Crystal  Space group  Case  Theory  Remark  Result  measured
rock salt TmTe  #225  4f electrons in the valence  DFT (LDA)  the same as its TO mode, since it is a metal in this method  LO phonon at Γ 139 cm⁻¹  zone-centre LO phonon = 146 cm⁻¹ (IR reflectivity)
CsCl-type CsI  Pm-3m  -  vdW-DF-cx  -  elastic constant C33 25.1 GPa; elastic constant C44 8.6 GPa; elastic constant C66 8.6 GPa  C44 = 6.24 GPa (single crystal, 300 K)
FeB-type LaSi  #62  -  vdW-DF-cx  -  volume 25 Å³/atom  volume = 25.16 Å³/atom (diffraction)
Sr2SnS3F2  Pnma  on the r2SCAN structure  G₀W₀@PBE  -  calculated band gap 3.7 eV  Sr2SnS3F2 (orthorhombic): band gap = 3.06 eV
Tl3PS4  #62  -  r²SCANh  -  volume 28 Å³/atom  volume = 26.53 Å³/atom (diffraction)
ZrPt  Cmcm  -  DFT (LDA)  -  lattice constant a 3.380 Å; lattice constant b 10.234 Å; lattice constant c 4.236 Å  -
AlCaSiN3  #9  -  r²SCAN0  -  calculated least direct gap 5.79 eV  AlCaSiN3 (Cmc21): optical gap = 5.3 eV (powder, absorption edge, approximate, diffuse reflection)
PbF2  #225  -  PBE0  -  elastic constant C33 110 GPa; elastic constant C44 22.9 GPa; elastic constant C66 22.9 GPa  C44 = 24.54 GPa (cubic, single crystal, 300 K)
KSi2P3  C2/c  -  RPBE  -  lattice constant a 10.312 Å; lattice constant b 10.312 Å; lattice constant c 21.776 Å; cell angle β 96.81 degrees  -
B2 CuSc  #221  -  HSE06+D3  -  volume 16 Å³/atom  volume = 17.26 Å³/atom (diffraction)
CoCO3  #167  -  revPBE+D3  D3 may have made this false  isotropic shear modulus 54.5 GPa; isotropic Young's modulus 142 GPa; isotropic Poisson's ratio 0.303; elastic constant C11 235 GPa; elastic constant C12 106 GPa; elastic constant C13 73.4 GPa  -
2H graphite (C)  -  -  BEEF-vdW  -  lattice constant a 2.465 Å; lattice constant c 7.405 Å  a = 2.46, c = 6.708 Å (2H graphite)
RbClO3  R3m  -  BEEF-vdW  -  volume 20 Å³/atom  volume = 17.51 Å³/atom (diffraction)
Tl2TeI6  #14  -  r²SCAN-L  -  lattice constant a 7.891 Å; lattice constant b 8.520 Å; lattice constant c 13.788 Å; cell angle β 124.30 degrees  a = 7.765, b = 8.174, c = 13.756 Å (X-ray powder diffraction, on the paper's own axes)
antifluorite Mg2Ge  Fm-3m  on the r2SCAN structure  r²SCAN with independent particles and G0W0's gap  -  electronic permittivity 12.5  electronic permittivity = 13.9
In3La  #221  -  rev-vdW-DF2  -  lattice constant a 4.756 Å  a = 4.739 Å
CrLiGe2O6  #14  -  DFT-HSE06  -  formation energy -2.0 eV/atom  -
CsH2PO4  P21/m  -  vdW-DF2  -  volume 15 Å³/atom  volume = 14.67 Å³/atom (diffraction)
tetragonal WSi2  -  -  r²SCAN-L  -  lattice constant a 3.221 Å; lattice constant c 7.819 Å  a = 3.218, c = 7.9 Å (tetragonal)
NdB6  #221  -  HSE06+D3  -  bulk modulus 191 GPa  bulk modulus = 205 GPa (single crystal, 200 K, ultrasonic)
Mo10Ag6O33  #2  -  DFT-PBE  it relaxed far from the starting structure  electronic permittivity 4.94  -
hexagonal La2O3  -  -  vdW-DF-cx  -  lattice constant a 3.916 Å; lattice constant c 6.034 Å  a = 3.945, c = 6.151 Å (hexagonal)
wurtzite-stannite Cu2CdGeS4  Pmn21  -  DFT-r2SCAN  -  lattice constant a 7.695 Å; lattice constant c 6.291 Å  a = 7.692, b = 6.555, c = 6.299 Å (diffraction, on the paper's own axes)
alpha-Sr3P2O8  -  -  SCAN  -  volume 13 Å³/atom  volume = 12.76 Å³/atom (300 K, diffraction)
Ce8Sb2S15  #110  -  DFT-PBEsol  -  magnetic moment 0.3 μB/atom  -
monazite-type CrSrO4  -  -  PBE0  -  lattice constant a 6.753 Å; lattice constant b 7.414 Å; lattice constant c 8.603 Å; cell angle β 126.18 degrees  a = 7.065, b = 7.376, c = 6.741 Å (monazite-type, P21/n setting, powder XRD, on the paper's own axes)
SnNiHf half-Heusler  -  -  r²SCANh  -  bulk modulus 142 GPa  -
defect stannite In2HgTe4  -  -  B3LYP  -  calculated least direct gap 1.32 eV  band gap = 0.9 eV (defect stannite, single crystal, 300 K, direct, E perpendicular to c, electroreflectance)
defect chalcopyrite Ga2HgSe4  -  on the r2SCAN+rVV10 structure  G₀W₀@HSE06  -  calculated least direct gap 2.32 eV  smallest direct gap = 1.95 eV (thiogallate, 300 K, optical)
spinel Cr2ZnO4  -  -  revPBE+D3  -  bulk modulus 181 GPa  bulk modulus = 183.1 GPa (spinel)
Cr2K3P3S12  #14  -  RPBE  it relaxed far from the starting structure  formation energy -0.7 eV/atom  -
clinopyroxene MgCaSi2O6  -  -  DFT-HSE06  -  lattice constant a 9.788 Å; lattice constant b 8.942 Å; lattice constant c 5.273 Å; cell angle β 106.31 degrees  a = 9.743, b = 8.923, c = 5.251 Å (on the paper's own axes)